DFT results

MACE-MPA-0 (machine-learned potential) gives monoclinic Zr₅VN₆ (C2/m) a formation energy per atom of -1.6 eV/atom.
PBEsol+D3(BJ) predicts that rhombohedral ordered AlP₀.₆As₀.₄ (R3m) has a formation energy per atom of -0.4 eV/atom.
PET-OMat-S (machine-learned potential) predicts that monoclinic ZrTa₄C₅ (C2/m) has a formation energy per atom of -0.7 eV/atom.
MACE-MPA-0 (machine-learned potential) predicts that B1 lead(II) telluride has a formation energy per atom of -0.4 eV/atom. When it is measured, the formation enthalpy is -70.6 kJ/mol (at 298 K).
PET-OMat-S+D3(BJ) (machine-learned potential) gives In4TeSe2S (P3m1) (P3m1 order with 12% unlike pairs) a formation energy per atom of -0.4 eV/atom.
rSCAN predicts that orthorhombic TaNbV (Imma) (remark: doubtful: it includes the strain energy of another functional's geometry) has a formation energy per atom of 0.0 eV/atom.
GGA-PBEsol predicts that tetragonal Ti₂NbW₃Al₁₀ (P4mm) (remark: doubtful: it includes the strain energy of another functional's geometry) has a formation energy per atom of -0.2 eV/atom.
GGA-PBE gives rhombohedral Nb₂Ru₃ (R3̄m) a formation energy per atom of 0.1 eV/atom.
LDA predicts that Ge2SSe (Pmc21) (remark: doubtful: it includes the strain energy of another functional's geometry) has a formation energy per atom of -0.3 eV/atom.
vdW-DF-C09 gives Ca2NbPbO6 (P4/mmm) a formation energy per atom of -2.4 eV/atom.
PET-MAD-S 1.6 (machine-learned potential) predicts that orthorhombic Hf₂VCN₂ (Immm) has a formation energy per atom of -1.4 eV/atom.
r²SCAN gives cubic ordered Ga₀.₂₅Al₀.₇₅N (P4̄3m) a formation energy per atom of -1.4 eV/atom.